formula; space group; system; theory; remark; result; measured
tetragonal ordered Mg0.5Hg0.25Zn0.25Te; P-4m2; -; BEEF-vdW; -; electron effective mass m* 0.10 m_0; -
tetragonal AgMgCa; I4mm; -; HSE12s; doubtful; density of states within about 0.2 eV of the Fermi energy 0.516 states/eV per atom; -
CsKRb2Mg4Bi4; I4mm; on the lattice of CsKRb2Mg4Sb4; AM05; -; computed band-gap energy 0.5 eV; -
orthorhombic Au2O3; Fdd2; -; HSE06; -; computed band-gap energy 2.6 eV; -
trigonal ordered Ga0.875Al0.125Te; P3m1; -; rVV10; -; wavenumber of the lowest-lying optical phonon at the Brillouin zone centre (negative if imaginary) 11.69 cm-1; -
β-GaS; P6_3/mmc; +2% [11-20] uniaxial strain; SevenNet-0+D3(BJ) (machine-learned potential); -; volume 21 Å3/atom; unstrained GaS (P63/mmc): volume = 21.57 Å³/atom (diffraction)
hexagonal Zn3RhPt2Zr3; P-62m; -; HSE06; doubtful: it includes the strain energy of another functional's geometry; formation enthalpy -0.9 eV per atom; -
hexagonal ScLu3B8; P6/mmm; biaxially strained by +1% in the (11-20) plane; r²SCAN+SOC; -; "density of states within about 0.4 eV of the Fermi energy 0.267 states/eV per atom; energy relative to the unstrained structure 3.183 meV atom⁻¹; average in-plane stress (tensile positive) 4.580 GPa"; -
Al4N3As; Pmm2; -; HSE12s; -; density of states within about 0.2 eV of the Fermi energy 0.093 states/eV per atom; -
PdPtAgGa; I4/mmm; -; SevenNet-l3i5 (machine-learned potential); -; "isotropic aggregate V_S 1.543 km s⁻¹; θ_D^el 206.8 K"; -
orthorhombic ordered Hf0.5Zr0.5Pd; Pmmm; -; PBEsol; -; wavenumber of the lowest-lying optical phonon at the Brillouin zone centre (negative if imaginary) 93.52 cm-1; -
orthorhombic WP2; Cmc2_1; biaxially strained by -1% in the (100) plane; MS2; -; computed band-gap energy 0.0 eV; unstrained WP2 (Cmc21): band gap = 0 eV (a metal, no gap)
orthorhombic SnSi2; Imma; under biaxial strain of -2.25% in the (001) plane, other dimensions fixed; GFN1-xTB (tight binding); -; "energy relative to the unstrained structure 13.83 meV atom⁻¹; average in-plane stress (tensile positive) -4.149 GPa"; -
trigonal ordered Mg0.25Zn0.75Se0.5Te0.5; P3m1; -; vdW-DF2; doubtful: the gap is so narrow that the bands may be inverted; electron effective mass m* 0.06 m_0; -
Mg5ZnO6; P-4m2; -; PBEsol; -; computed band-gap energy 2.3 eV; -
cubic Pd2Si; Fm-3m; -; optB86b-vdW; -; "density of states within about 0.2 eV of the Fermi energy 0.591 states/eV per atom; Fermi-surface average of v_F 5.581 10⁵ m/s; energy per atom referenced to the P-62m structure 100.2 meV atom⁻¹"; -